Ga substituting for Cd in defect chalcopyrite CdIn2Te4 in I-4 (1 in 5) was studied in GGA-PBEsol, where its theoretical widest gap near the Fermi level equals 0.695 eV and its theoretical gap between filled and empty levels equals 0.000 eV. Experimentally, undoped CdIn2Te4 (I-4) has a band gap of 1.27 eV (optical absorption).